A (010) slab of Mo₂Ti (Fmmm) (6.9 Å thin film) was studied in PBE, where its electronic density of states near the Fermi level (within about 0.2 eV) equals 1.335 states/eV per atom.
Within PBE0@PBE, a two-dimensional crystal of delta-gallium(II) selenide (1 ML) is found to have a valence band maximum below the vacuum level of 6.62 eV. Measurements on GaSe (P-6m2) find an ionisation energy of 5.4 eV (ultraviolet photoemission in ultrahigh vacuum).
A neutral germanium monovacancy (V_Ge) (site 1 of 2) in SnGe₂N₄ (P2₁/m) (relative to the pure elements, supercell of 28 atoms) was studied in SevenNet-l3i5 (machine-learned potential), where its E_form equals 8.93 eV.
Within HSE06@PBE, a neutral selenium monovacancy (V_Se) in In₂SeS (R3m) (28-atom simulation cell) is found to have a calculated largest spacing between adjacent energy levels near the Fermi level of 1.342 eV and a calculated energy of the lowest unoccupied state relative to the highest occupied state of 1.342 eV.
Within PBEsol, Pd₂Ca₂Ge (Fdd2) is found to have an a-axis length of 9.842 Å, a lattice parameter b of 15.39 Å, a unit-cell edge length c of 5.540 Å, a D_calc of 5.790 g/cm3, a mean nearest-neighbour distance of 2.696 Å and a shortest nearest-neighbor distance of 2.483 Å.
Within PBEsol, a neutral O interstitial in Ag (Fm-3m) (27-atom cell) (remark: doubtful) is found to have an electronic density of states near the Fermi level (within about 0.4 eV) of 0.303 states/eV per atom.
Within PBEsol, a tin atom occupying an antimony lattice site (Sn_Sb) (7-fold site) in Ir3Ge7-type molybdenum antimonide (substituted fraction x = 1/28) (remark: doubtful) is found to have an electronic density of states near the Fermi level (within about 0.4 eV) of 0.743 states/eV per atom.
Within PBEsol+D3, a neutral As vacancy in Ga3PAsSb (P3m1) (24-atom cell, from the pure elements) (remark: doubtful: it includes the strain energy of another functional's geometry) is found to have an E_form of 3.08 eV.
Within PBEsol, a neutral silicon monovacancy (V_Si) in Ge₂Si (C2/m) (biaxial ε∥ = +0.5% in (001) ({311} in cubic indices), 36 atoms/cell) (remark: doubtful) is found to have a total spin moment per cell of 0.250 μB and a highest spin moment of any atom of 0.035 μB.
A (110) slab of CsCl-type rubidium iodide (Pm3̄m) (15.4 Å thin film) was studied in PBE+D4, where its calculated Eg equals 3.25 eV. Measurements on bulk RbI (rocksalt, Fm-3m) find a band gap of 6.1 eV.
Within LDA, a neutral tin-on-selenium antisite defect (Sn_Se) (site 2 of 3) in SnHfSSe₃ (P3m1) (relative to the pure elements, supercell of 24 atoms) (remark: doubtful: it includes the strain energy of another functional's geometry) is found to have an E_form of 2.68 eV.
Within r²SCAN+rVV10, Cu (Fm-3m) is found to have an electronic density of states near the Fermi level (within about 0.2 eV) of 0.284 states/eV per atom and a mean Fermi speed of 11.38 10⁵ m/s.
The (11-20) surface of TiW2 (P-3m1) (8.9 Å film) was studied in PBE, where its calculated Eg equals 0.00 eV.
Within r2SCAN, YAlO₃ (yttrium orthoaluminate) (R3̄c) is found to have a volume per atom of 10.1 A^3/atom. In the lab, YAlO3 (P63/mmc) shows a volume of 12.34 Å³/atom (diffraction).
Within PBE+D4, a (100) slab of NaAuO₂ (sodium aurate) (C2/m) (11.9 Å thin film) (remark: doubtful: it includes the strain energy of another functional's geometry) is found to have a surface energy per unit area of 0.42 J m-2.
Within PBE, the (001) surface of AgZr2 (I4/mmm) (6.1 Å film) is found to have a work function Φ of 3.72 eV.
Within SCAN, a neutral Si vacancy in SnSiO4 (P-421m) (24-atom cell) is found to have a total spin moment per cell of 4 μB and a highest spin moment of any atom of 0.624 μB.
Within PBE, a selenium atom occupying a tellurium lattice site (Se_Te) (site 3 of 3) in a sheet of Hf₂Te₃S₃ (biaxial ε∥ = +1%, doping level 1 in 12) is found to have a calculated energy of the lowest unoccupied state relative to the highest occupied state of 0.000 eV.
Within PBE+D3(BJ), Pb₃SnO₄ (I4mm) is found to have a volume per atom of 19.6 A^3/atom.
A (112̄0) slab of NbLiS₃ (R3̄) (6.1 Å thin film) was studied in PBEsol, where its valence band maximum below the vacuum level equals 6.42 eV.
Within PBEsol, a (111) slab of damiaoite (In₂Pt) (7.3 Å thin film) is found to have a work function Φ of 4.13 eV.
Within MACE-MPA-0+D3(BJ) (machine-learned potential), the (10-10) surface of SnPb2Si3Ge6 (P31m) (18.7 Å film) is found to have a surface energy per unit area of 0.68 J m-2.
Within PBEsol, a neutral zinc monovacancy (V_Zn) (site 3 of 3) in Zn₃Cd₃S₅Se (P3m1) (relative to the pure elements, supercell of 36 atoms) is found to have an E_form of 4.00 eV.
Al₆Ni₃CoRu₂ (Cmmm) was studied in SevenNet-l3i5 (machine-learned potential), where its isotropic shear modulus μ (Hill approximation) equals 56.38 GPa, its Young's modulus (Voigt–Reuss–Hill average) equals 154.1 GPa, its νH equals 0.367, its longitudinal sound velocity vl (polycrystalline) equals 6.370 km/s, its transverse acoustic velocity vT in polycrystalline form equals 2.922 km/s and its θD^el equals 421.8 K.